Computed values

When B2 RuAl is calculated with PBEsol, the density of states within about 0.2 eV of the Fermi level is 0.773 states/eV per atom, the shear modulus (Hill average) is 116.5 GPa, the Young's modulus (Hill average) is 297.3 GPa, the elastic constant C11 is 342.9 GPa, the elastic constant C12 is 159.9 GPa and the elastic constant C44 is 137.0 GPa. When RuAl (Pm-3m) is measured, the shear modulus is 106 GPa (polycrystal, experimental column of Table 8) and the Young's modulus is 267 GPa.
We ran LDA on fluorite-type PtGa2 (Fm-3m, no. 225) and found that its volume is 16.9 Å³ per atom. In the lab, it shows a volume of 17.21 Å³/atom (diffraction).
We ran r2SCAN on Ga2PSb (P-4m2, no. 115) (P-4m2-type order, 17% pairs of dissimilar atoms) and found that its density is 4.997 g/cm³, its mean distance to the nearest neighbour is 2.498 Å, its lattice constant a is 4.100 Å and its lattice constant c is 23.10 Å.
We ran PBEsol on Sn3GeO4 (Cm, no. 8) (remark: doubtful: the cell's symmetry or starting geometry may have kept it from a lower structure) and found that its electron effective mass is 0.32 electron masses.
We ran PBEsol on Si7C (Cm) and found that its formation energy is 0.20 eV per atom.
When NiPS3 (C2/m) (-1% biaxial strain in the (001) plane) is calculated with SCAN, the magnetic moment is 0.00 μB per atom.
We ran PBE on P2TeO8 (Pnnm) (+4.5% biaxial strain in the (001) plane) and found that its volume is 13.9 Å³ per atom.
When Rb2Se3 (Cmc21, no. 36) is calculated with RPBE, the hole mass (harmonic mean over directions) is 1.457 m_e.